Calculated properties

[r2SCAN] IrRuLaSi2 (I-4m2), (001) surface plane: electron work function = 1.9 eV
[r²SCAN+rVV10] In2SCl4 (P-1): net spin moment = 0.0 Bohr magnetons per atom
[r2SCAN] chalcopyrite zinc germanium arsenide: K_0 = 70 GPa
[a learned potential, harmonic, on a structure that the potential relaxed and DFT didn't] MoSi7Se8S7F (P1): lowest zone-center optical phonon frequency (MLIP, imaginary shown as negative) = 53 cm^-1, ω_max(Γ) (MLIP, no LO-TO splitting) = 707 cm^-1, lowest cell-doubling zone-boundary phonon frequency (MLIP, imaginary modes shown as negative) = 20 cm^-1, frequency of the most unstable phonon mode with a machine-learned interatomic potential (negative, or 0 if all modes are stable) = 0 cm^-1, maximum phonon frequency (machine-learning potential) = 709 cm^-1, average vibrational frequency calculated with a machine-learned force field = 262 cm^-1
[r²SCAN+U] Ba3Mo2O9 (P63/mmc): electronic contribution to the dielectric constant = 3.78, wavenumber of the lowest optical phonon at the Γ point = -99 cm^-1, maximum zone-center phonon frequency with LO-TO splitting = 876 cm^-1
[r2SCAN] PdSbO4 (Cmmm): volume = 12 Å³/atom
[r²SCAN+rVV10] Ag2BaO2 (I41/amd), (100) surface plane (remark: may be polar): surface energy = 0.9 J/m^2
[r2SCAN] Ir3CoTc6 (P21/m): calculated density = 14.74 g/cc, E_compound − E_competing phases = 29 meV atom⁻¹
[r²SCAN with spin-orbit coupling] Pb2Ac2O7 (Fd-3m): r2SCAN spin splitting at the valence band maximum = 0.000 meV, linear-in-k spin-splitting parameter of the valence band edge from r²SCAN = 0.00 eV Å, Rashba-like share of the spin pattern at the top of the valence band (r2SCAN meta-GGA) = 0.00 %, spin splitting at the bottom of the conduction band with the r2SCAN meta-GGA = 0.000 meV, r2SCAN k-linear spin-splitting coefficient at the CBM = 0.00 eV Å
[r²SCAN+U] Li16Ni4CrO32P7 (P1): heat of formation = -2.4 eV/atom
[r²SCAN+rVV10] Lu2Sc2O4(OH)2Se (R-3m), (0001) surface: semilocal ionization energy = 1.57 eV, χ (semilocal DFT) = -0.19 eV
[rev-vdW-DF2] Pd2SiSe4 (I422): calculated E_g (direct) = 0.53 eV
[r2SCAN] CdCu2GeO4 (P2/c): shear modulus = 46 GPa, Young's modulus = 126 GPa
[r2SCAN] RhGaO3 (P63/mmc), (10-16) surface plane (remark: may be polar): surface energy = 1.9 J/m^2
[r2SCAN] Al2Ca2Ge2Te (P63mc): heat of formation = -0.8 eV/atom
[r2SCAN] Sn12Fe12Mg (P6/mmm): volume = 18 Å³/atom
[r2SCAN] chalcopyrite lithium indium selenide: calculated electronic band gap = 2.1 eV [measured: LiInSe2 (Pna21): band gap = 2.8 eV (295 K, optical absorption)]
[r²SCAN+rVV10] K2PdSiTe4 (I4/mcm): calculated density = 4.79 g/cc, E_compound − E_competing phases = 21 meV atom⁻¹, crystal binding energy relative to isolated atoms = 3.32 eV/atom
[r2SCAN] V11IrTi5CrSr6O48 (P1): calculated density = 3.78 g/cc, E_compound − E_competing phases = 14 meV atom⁻¹, crystal binding energy relative to isolated atoms = 6.04 eV/atom
[r2SCAN] MgCoP (Pnma): volume = 13 Å³/atom
[r2SCAN] LaAg35 (P-6m2), dilute La solute: vacancy–solute binding energy E_b = 0.42 eV
[r2SCAN] In3Mg20Nd6 (R-3m): calculated density = 3.84 g/cc, E_compound − E_competing phases = 37 meV atom⁻¹, D(E_F) = 0.48 per eV per atom
[r2SCAN] Pt3NiW2 (Pm), neutral nickel vacancy defect, μ_Ni at the Ni-rich limit: formation enthalpy = 1.7 eV
[r2SCAN] Co21AuAl17Te2 (I4mm): heat of formation = -0.4 eV/atom
[r2SCAN] PrTaO4 (praseodymium orthotantalate) (P21/c) (remark: 4f levels left out): calculated electronic band gap = 4.1 eV
[HSE06] In9RbAs8Te2 (P42/mmc): calculated electronic band gap = 0.5 eV
[r²SCAN+rVV10] IrSbPS4Cl3 (P-1): volume = 26 Å³/atom
[r²SCAN+rVV10] Li3Sr2Bi (R-3m), (01-12) surface: surface energy = 0.5 J/m^2
[r²SCAN+rVV10] Ga2PtNa (Pnma), (201) surface plane: electron work function = 2.6 eV
[r2SCAN] Na2Rb (Fd-3m): volume = 54 Å³/atom
[r2SCAN] Cu3PSe4 (copper selenophosphate) (I-42m): net spin moment = 0.0 Bohr magnetons per atom
[r2SCAN] Pr(SeH)Se (P63/m): volume = 22 Å³/atom